1. ordered Na$_{0.5}$Li$_{0.5}$MgI$_3$ (space group No. 8): PET-MAD-S 1.6 (machine-learned potential) (remark: without LO-TO splitting) highest zone-center phonon 290 cm-1
2. L10 MnPd (space group No. 123), +1% equibiaxial strain in (001): DFT (LDA) magnetic moment 0.0 μB/atom
3. ScZr2MgN (space group P4/mmm), on the lattice of ScZr2ZnN: DFT-r2SCAN density of states within about 0.2 eV of the Fermi level 0.412 states/eV per atom
4. TiWPtAl$_3$ (space group No. 38), ε_[010] = -2%, uniaxial: DFT-PBEsol lowest optical phonon at the zone centre (negative if imaginary) 109.5 cm⁻¹
5. Sc$_2$Ti$_3$N$_4$ (space group No. 164), in the Sc$_2$Hf$_3$N$_4$ lattice: DFT-PBEsol (remark: doubtful) density of states within about 0.2 eV of the Fermi level 0.517 states/eV per atom
6. Al$_2$SiO$_5$ (space group No. 63), in the Al$_2$TiO$_5$ lattice: DFT-PBEsol calculated smallest direct gap 4.539 eV [measured: unstrained Al2SiO5 (Pnma): band gap 9.1 eV (single crystal, XPS valence edge plus core-level electron energy loss onset)]
7. ordered Sn$_{0.125}$Ge$_{0.125}$Si$_{0.75}$ (space group No. 111), +1.2% equibiaxial strain in (001): DFT-HSE06 calculated band gap 0.8 eV
8. TaW$_3$Nb$_2$ (space group No. 35): PET-MAD-S 1.6 (machine-learned potential) bulk modulus 163 GPa
9. Mn$_3$HgS$_3$Te (space group No. 25): DFT-r2SCAN (remark: not the ground state) magnetic moment 1.9 μB/atom
10. ordered In$_{0.8}$Al$_{0.2}$As (space group No. 82): AK13 hole mass (harmonic mean over directions) 0.180 m_e
11. Zn2SnPbSb4 (space group I-4), at 6 GPa: r²SCAN+SOC volume 29 Å³/atom
12. germanium (space group No. 136): DFT-r2SCAN calculated band gap 1.2 eV
13. YScAlN$_3$ (space group No. 156), ε_[1-100] = -1.6%, uniaxial: DFT-HSE06 calculated smallest direct gap 2.614 eV
14. VAu (space group Cmmm): DFT-r2SCAN density 13.44 g/cm³, mean distance to the nearest neighbour 2.526 Å, lattice constant a 6.274 Å, lattice constant b 7.159 Å, lattice constant c 2.729 Å, mean distance from the Au site to its 13 nearest neighbours 2.856 Å
15. Ga$_2$AlBP$_4$ (space group No. 160): AM05 formation energy -0.3 eV/atom
16. InGaB3P5 (space group Cm): DFT-r2SCAN formation energy -0.2 eV/atom
17. T′-lanthanum cuprate, (110)-plane biaxial strain: +3%, cell clamped out of plane: r²SCAN+D4 density of states within about 0.2 eV of the Fermi level 0.111 states/eV per atom, energy relative to the unstrained cell 25.03 meV/atom, mean in-plane stress, positive in tension 8.779 GPa
18. PdB (space group No. 139): DFT-HSE06 (remark: without LO-TO splitting) highest zone-center phonon 967 cm-1
19. Mg3ZnSe4 (space group P-43m): DFT-r2SCAN formation energy -1.3 eV/atom
20. HfFe$_5$ (space group No. 216), under 7.5 GPa: DFT-HSE06 (remark: without LO-TO splitting) highest zone-center phonon 419 cm-1
21. FeMn$_3$B$_2$ (space group No. 42), (001)-plane biaxial strain: +2%, cell clamped out of plane: DFT-r2SCAN density of states within about 0.2 eV of the Fermi level 1.084 states/eV per atom, energy relative to the unstrained cell 15.63 meV/atom, mean in-plane stress, positive in tension 13.67 GPa
22. Cs2SrMgBi2 (space group P-4m2): PBE0 lowest optical phonon at the zone centre (negative if imaginary) 39.05 cm⁻¹
23. HfTaGaC (space group No. 164), (11-20)-plane biaxial strain: +1%, cell clamped out of plane: DFT-PBEsol lowest optical phonon at the zone centre (negative if imaginary) 55.68 cm⁻¹
24. gallium(III) phosphide (space group No. 187): DFT-r2SCAN calculated band gap 0.0 eV [measured: GaP (zinc blende, F-43m): band gap 2.26 eV (indirect)]